## Ga₃Fe (P4₂/mnm)
OFR2 results
compressional wave velocity vp: 5.47 km s⁻¹
transverse sound velocity vt: 3.20 km s⁻¹
θD: 423 K
lab value: Debye temperature = 382 K (single crystal, calorimetric, T^3 term of heat capacity below 3 K)

## orthorhombic FeSe₂
PBE+U results
compressional wave velocity vp: 4.10 km s⁻¹
transverse sound velocity vt: 2.27 km s⁻¹
θD: 266 K
lab value: Debye temperature = 366 K (calorimetric)

## hexagonal ReB₂
rev-vdW-DF2 results
compressional wave velocity vp: 7.49 km s⁻¹
transverse sound velocity vt: 4.66 km s⁻¹
θD: 727 K
lab value: Debye temperature = 738 K (polycrystal, 300 K, from elastic constants, resonant ultrasound spectroscopy)

## rock salt RbF (Fm-3m)
rVV10 results
compressional wave velocity vp: 3.67 km s⁻¹
transverse sound velocity vt: 1.98 km s⁻¹
θD: 227 K
lab value: longitudinal speed of sound = 3.42 km/s (rock salt, polycrystal), transverse speed of sound = 1.828 km/s (rock salt, 295 K, Hill average of single-crystal constants, ultrasonic pulse), Debye temperature = 224 K (from elastic constants)

## α-Sm (R-3m)
vdW-DF-cx results
compressional wave velocity vp: 3.03 km s⁻¹
transverse sound velocity vt: 1.76 km s⁻¹
θD: 183 K
lab value: longitudinal speed of sound = 2.875 km/s (293 K), transverse speed of sound = 1.618 km/s (293 K), Debye temperature = 169 K (calorimetric)

## Al₃Pd₂Sm (P6/mmm)
revTPSS results
compressional wave velocity vp: 5.52 km s⁻¹
transverse sound velocity vt: 3.12 km s⁻¹
θD: 397 K

## orthorhombic CuTe
r2SCAN+rVV10 results
compressional wave velocity vp: 2.69 km s⁻¹
transverse sound velocity vt: 1.52 km s⁻¹
θD: 173 K

## haydeeite (Cu₃MgO₆H₆Cl₂)
optB86b-vdW results
compressional wave velocity vp: 5.00 km s⁻¹
transverse sound velocity vt: 2.83 km s⁻¹
θD: 420 K

## AlB2-type CrB2 (P6/mmm)
PBE+D3 results
compressional wave velocity vp: 10.1 km s⁻¹
transverse sound velocity vt: 6.14 km s⁻¹
θD: 1028 K
lab value: Debye temperature = 726 K

## cubic SrF₂
revPBE+D3 results
compressional wave velocity vp: 4.99 km s⁻¹
transverse sound velocity vt: 2.72 km s⁻¹
θD: 352 K
lab value: longitudinal speed of sound = 5.248 km/s (fluorite, 295 K, Hill average of single-crystal constants, ultrasonic pulse), transverse speed of sound = 2.844 km/s (fluorite, 300 K, Hill average of single-crystal constants, ultrasonic pulse), Debye temperature = 378 K (cubic, single crystal)

## gamma′-AlNi₃
OFR2 results
compressional wave velocity vp: 6.66 km s⁻¹
transverse sound velocity vt: 3.59 km s⁻¹
θD: 528 K
lab value: Debye temperature = 438 K (single crystal, from elastic constants, from elastic moduli, Leibfried method)

## NiO (Fm-3m)
rev-vdW-DF2 results
compressional wave velocity vp: 6.70 km s⁻¹
transverse sound velocity vt: 3.35 km s⁻¹
θD: 532 K
lab value: longitudinal speed of sound = 6.58 km/s (298 K), transverse speed of sound = 3.65 km/s (298 K), Debye temperature = 579 K (298 K, from elastic constants, sound velocities)

## TiRh3 (Pm-3m)
revTPSS results
compressional wave velocity vp: 6.53 km s⁻¹
transverse sound velocity vt: 3.70 km s⁻¹
θD: 507 K
lab value: Debye temperature = 526 K (calorimetric)

## Os₂CsO₆ (Fd-3m)
DFT (LDA) results
compressional wave velocity vp: 5.89 km s⁻¹
transverse sound velocity vt: 3.40 km s⁻¹
θD: 464 K
lab value: Debye temperature = 232 K (β-pyrochlore)

## alunite (KAl₃S₂O₁₄H₆)
LAK results
compressional wave velocity vp: 7.19 km s⁻¹
transverse sound velocity vt: 4.44 km s⁻¹
θD: 679 K

## B2 InPd
DFT-PBEsol results
compressional wave velocity vp: 4.14 km s⁻¹
transverse sound velocity vt: 1.80 km s⁻¹
θD: 229 K